Calculated properties

With RPBE, we obtain for α-LiAlO2 (remark: without LO-TO splitting) a top zone-centre optical mode of 695 cm⁻¹. With PBE, we obtain for Hf3Sn3N8 (space group P-6) (in the unit cell of Ge3Sn3N8) (remark: without LO-TO splitting) a top zone-centre optical mode of 889 cm⁻¹. Calculations on CaMgAsI (space group Pmm2) ((001) biaxial strain, ε∥ = +3%, ε⊥ = 0) with PET-OMat-S+D3(BJ) (machine-learned potential) (remark: without LO-TO splitting) yield a top zone-centre optical mode of 314 cm⁻¹. Calculations on Ta2W3C2N3 (space group Pm) with SevenNet-l3i5 (machine-learned potential) (remark: without LO-TO splitting) yield a top zone-centre optical mode of 645 cm⁻¹. Calculations on willemite-II Si3N4 (uniaxial [001] strain of -1%) with PBE (remark: without LO-TO splitting) yield a top zone-centre optical mode of 911 cm⁻¹. Experimentally, unstrained Si3N4 (beta, P63/m) has a highest zone-centre phonon of 1045 cm⁻¹ (ceramic, 300 K, micro-Raman). With PBE, we obtain for AlAs (in the unit cell of GaAs) (remark: without LO-TO splitting) a top zone-centre optical mode of 344 cm⁻¹. Experiment gives unstrained AlAs (zinc blende, F-43m) a highest zone-centre phonon of 363 cm⁻¹ (Raman). Calculations on FeNiC2O6 (space group R-3) with MACE-MPA-0 (machine-learned potential) (remark: not the ground state; without LO-TO splitting) yield a top zone-centre optical mode of 1328 cm⁻¹. With EAM (force field), we obtain for TaW2 (space group I4/mmm) (remark: without LO-TO splitting) a top zone-centre optical mode of 183 cm⁻¹. With MACE-MPA-0 (machine-learned potential), we obtain for ZrNbNO3 (space group P2_1) (remark: without LO-TO splitting) a top zone-centre optical mode of 710 cm⁻¹. Calculations on ordered Sc0.5In0.5N (space group P4/mmm) with PBE+D3(BJ)-ATM (remark: without LO-TO splitting) yield a top zone-centre optical mode of 509 cm⁻¹. Calculations on LaB6 (space group Pm-3m) with PBE (remark: without LO-TO splitting) yield a top zone-centre optical mode of 1249 cm⁻¹. In the lab, it shows a highest zone-centre phonon of 1258 cm⁻¹ (single crystal, A1g mode, highest of the Raman-active modes, Raman scattering). Calculations on L12 TiCo3 (space group Pm-3m) with PBEsol (remark: without LO-TO splitting) yield a top zone-centre optical mode of 297 cm⁻¹. With EAM (force field), we obtain for Co3NiCu2 (space group Cm) (remark: without LO-TO splitting) a top zone-centre optical mode of 307 cm⁻¹. Calculations on ordered Ge0.75Si0.25 (space group P3m1) (under +1.8% shear between [1-100] and [0001]) with PBE (remark: without LO-TO splitting) yield a top zone-centre optical mode of 380 cm⁻¹. With optB88-vdW, we obtain for ZnSn (space group I-4m2) (remark: without LO-TO splitting) a top zone-centre optical mode of 148 cm⁻¹. With r2SCAN+D3(BJ)-ATM, we obtain for antifluorite Rb2Se (space group Fm-3m) (remark: without LO-TO splitting) a top zone-centre optical mode of 105 cm⁻¹. With PBEsol, we obtain for KNi2Se2 (space group I4/mmm) (under biaxial strain of -2% in the (001) plane) (remark: without LO-TO splitting) a top zone-centre optical mode of 240 cm⁻¹. With MACE-MPA-0 (machine-learned potential), we obtain for InGaAl2O6 (space group P-3m1) (remark: without LO-TO splitting) a top zone-centre optical mode of 704 cm⁻¹. Calculations on Ba2TiSnO6 (space group P4/mmm) with MACE-MPA-0 (machine-learned potential) (remark: without LO-TO splitting) yield a top zone-centre optical mode of 644 cm⁻¹. With PBE, we obtain for chalcopyrite AgAlTe2 (under biaxial strain of +1.6% in the (001) plane) (remark: without LO-TO splitting) a top zone-centre optical mode of 298 cm⁻¹. Calculations on ScZrCo2In (space group Cmmm) with PET-OMat-S (machine-learned potential) (remark: without LO-TO splitting) yield a top zone-centre optical mode of 221 cm⁻¹. Calculations on AlB4N5 (space group R3m) with PBEsol (remark: without LO-TO splitting) yield a top zone-centre optical mode of 1246 cm⁻¹. Calculations on In2BAsSb2 (space group P3m1) with PET-OMat-S (machine-learned potential) (remark: without LO-TO splitting) yield a top zone-centre optical mode of 558 cm⁻¹. With LAK, we obtain for 3C-SiC (space group F-43m) (remark: without LO-TO splitting) a top zone-centre optical mode of 797 cm⁻¹. In experiments on it, the highest zone-centre phonon is 797.5 cm⁻¹ (3C (zinc blende), 292 K, FTIR reflectance).